AlB3As4 [P-6m2] was studied in DFT (LDA), where its volume equals 19.6 Å³/atom.
C1 Hf4 N2 [I-4m2] was studied in PET-OMat-S (machine-learned potential), where its volume equals 13.6 Å³/atom.
CoPdSi2 [P21/m] was studied in DFT-PBE, where its volume equals 13.4 Å³/atom.
Within PET-OMAD-S (machine-learned potential), BiPd [Cmc21] (-0.5% biaxial strain in the (001) plane) is found to have a volume of 20.8 Å³/atom. When unstrained BiPd (Cmc21) is measured, the volume is 20.90 Å³/atom (diffraction).
GaP [R-3m] (+2% biaxial strain in the (11-20) plane) was studied in PET-OMAD-S (machine-learned potential), where its volume equals 20.7 Å³/atom. When unstrained GaP (F-43m) is measured, the volume is 20.24 Å³/atom (diffraction).
Within PET-OMat-S (machine-learned potential), RuNiSi2 [P21] (+0.8% biaxial strain in the (100) plane) is found to have a volume of 12.4 Å³/atom.
Cu2 Sc1 [I4/mmm] was studied in DFT-PBE, where its volume equals 15.2 Å³/atom.
Within MACE-MPA-0 (machine-learned potential), Ge3 Hf1 Si2 [I-4m2] (remark: doubtful: it relaxed to a cell whose proportions differ from the given one's by over 8%) is found to have a volume of 23.6 Å³/atom.
Within DFT-PBEsol, Hf3 N8 Sn3 [R-3m] is found to have a volume of 13.1 Å³/atom.
Within PET-MAD-S 1.6 (machine-learned potential), Ge2 Ti1 W1 [Pmm2] (-0.75% uniaxial strain parallel to [001]) is found to have a volume of 15.6 Å³/atom.
Cl9 In5 [R-3c] was studied in DFT-PBEsol, where its volume equals 26.9 Å³/atom. Measurements on Cl9 In5 (R-3c) find a volume of 28.01 Å³/atom (diffraction).
chalcopyrite CuGaTe2 [I-42d] was studied in PET-OMAD-S (machine-learned potential), where its volume equals 26.9 Å³/atom.
Within DFT-PBEsol, AlB2-type HfB2 [P6/mmm] is found to have a volume of 9.8 Å³/atom. In the lab, HfB2 (P6/mmm) shows a volume of 9.90 Å³/atom (diffraction).
Within MACE-MPA-0 (machine-learned potential), Ba2SnPbO6 [P4/mmm] (P4/mmm order with 33% unlike pairs) is found to have a volume of 15.6 Å³/atom.
Within DFT (r2SCAN), C1 N1 Ti2 V2 [C2/m] is found to have a volume of 11.7 Å³/atom.
Within DFT-PBE, Nd2FeNi2Ge5 [Ibam] is found to have a volume of 17.4 Å³/atom.
ScNbCo2Bi2 [R3m] was studied in DFT-PBEsol, where its volume equals 18.8 Å³/atom.
Ni4 P4 Ta5 [I4/m] was studied in DFT-PBE, where its volume equals 13.4 Å³/atom.
Sn2SSe [P21/c] was studied in DFT-PBEsol, where its volume equals 24.6 Å³/atom.
Within DFT-PBEsol, ordered Cd0.5Mg0.5S0.5Se0.5 [R3m] is found to have a volume of 25.2 Å³/atom.
KAlSiO4 [P31c] was studied in AM05, where its volume equals 14.6 Å³/atom. Experimentally, it has a volume of 14.32 Å³/atom (diffraction).
Within r²SCAN+rVV10, Al2 N1 P1 [Amm2] is found to have a volume of 16.9 Å³/atom.
Within TPSS, L11 PtAg is found to have a volume of 16.0 Å³/atom.
Within DFT (LDA), L12 LaSn3 (+0.75% uniaxial strain parallel to [001]) is found to have a volume of 26.2 Å³/atom. In the lab, unstrained LaSn3 (Pm-3m) shows a volume of 27.17 Å³/atom (diffraction).